Simulation summary

PET-MAD-S 1.6 (machine-learned potential) gives Ge$_2$TiV [Imm2, No. 44] (remark: doubtful: it relaxed to a cell whose proportions differ from the given one's by over 8%) a bulk modulus of 125 GPa.
MACE-MPA-0 (machine-learned potential) gives Ag$_2$Al$_2$S$_3$Se [C2, No. 5] a bulk modulus of 56 GPa.
PBEsol gives C$_2$GeSi [P-4m2, No. 115] a bulk modulus of 204 GPa.
PBEsol gives Cs12O2Br5Cl3 [R32] a bulk modulus of 11 GPa.
PBEsol gives CN$_3$Sc$_4$ [Pm-3m, No. 221] a bulk modulus of 199 GPa.
PET-OMAD-S (machine-learned potential) gives MgN$_2$Si [P3m1, No. 156] a bulk modulus of 157 GPa. Experimentally, MgN2Si (Pna21) has a bulk modulus of 184 GPa (powder).
PET-OMAD-S (machine-learned potential) gives N$_5$Nb$_4$Ta [Amm2, No. 38] a bulk modulus of 300 GPa.
MACE-MPA-0 (machine-learned potential) predicts that Mo$_2$NbW$_2$ [Fmmm, No. 69] has a bulk modulus of 311 GPa.
PBEsol predicts that CoCuSn2 [P-3m1] has a bulk modulus of 115 GPa.
MACE-MPA-0 (machine-learned potential) gives CGe$_3$Si$_2$Sn$_2$ [Fmm2, No. 42] a bulk modulus of 60 GPa.
SevenNet-0 (machine-learned potential) predicts that TaN [I41md] has a bulk modulus of 336 GPa. In experiments on TaN (P-6m2), the bulk modulus is 369 GPa (powder, synchrotron XRD in a diamond anvil cell to 41 GPa).
PBEsol predicts that Ga$_4$P$_3$Sb [P-43m, No. 215] has a bulk modulus of 73 GPa.
PBE predicts that NbTaTe$_8$ [P422, No. 89] has a bulk modulus of 33 GPa.
MACE-MPA-0 (machine-learned potential) predicts that GaO$_3$Sc [C2/m, No. 12] has a bulk modulus of 148 GPa.
PBE gives InSr$_3$ [Fm-3m, No. 225] a bulk modulus of 17 GPa.
MACE-MPA-0+D3(BJ) (machine-learned potential) gives As$_2$S$_8$TiZn [C2, No. 5] a bulk modulus of 29 GPa.